According to r2SCAN+rVV10, Cd7In2Te10 in C2 has a computed VBM–CBM gap of 1.2 eV.
At the HSE level, AuCrS4 in P2/m shows a computed VBM–CBM gap of 0.9 eV.
According to HSE, FeRuP4 in P21/c has a computed VBM–CBM gap of 1.2 eV.
At the HSE level, Hg$_{3}$SnF$_{6}$ in R$\bar{3}$ shows a computed VBM–CBM gap of 3.0 eV.
According to G0W0 with spin-orbit coupling, Na$_{2}$MgSnTe$_{4}$ in I$\bar{4}$2m has a computed VBM–CBM gap of 2.0 eV.
According to HSE, BaCa$_{2}$TiO$_{5}$ in Immm has a computed VBM–CBM gap of 4.2 eV.
According to r2SCAN+rVV10, BaSiN$_{2}$ in Cmce has a computed VBM–CBM gap of 3.4 eV. When it is measured, the band gap is 4.1 eV (powder, diffuse reflectance).
At the HSE level, KTlSe in P4/nmm shows a computed VBM–CBM gap of 2.3 eV.
According to HSE, calcium pyroniobate (Ca$_{2}$Nb$_{2}$O$_{7}$) in Fd$\bar{3}$m has a computed VBM–CBM gap of 2.9 eV. In experiments on Ca2Nb2O7 (phase not stated), the band gap is 4.3 eV (powder).
According to HSE, SmO(OH) in P21 (remark: 4f levels left out) has a computed VBM–CBM gap of 5.5 eV.
At the HSE level, La2Be2GeO7 in P-421m shows a computed VBM–CBM gap of 6.0 eV.
According to HSE, Tl2PO3 in Pbca has a computed VBM–CBM gap of 3.4 eV.
According to r²SCAN, NaLi2Au4 in I4/mmm has a computed VBM–CBM gap of 0.0 eV.
At the r²SCAN level, cadmium hafnate (CdHfO$_{3}$) in R3c shows a computed VBM–CBM gap of 3.1 eV.
According to r²SCAN, Sr2AgSi3 in Fmmm has a computed VBM–CBM gap of 0.0 eV.
At the HSE level, CsNa$_{2}$TaO$_{4}$ in P3$_{1}$21 shows a computed VBM–CBM gap of 5.3 eV.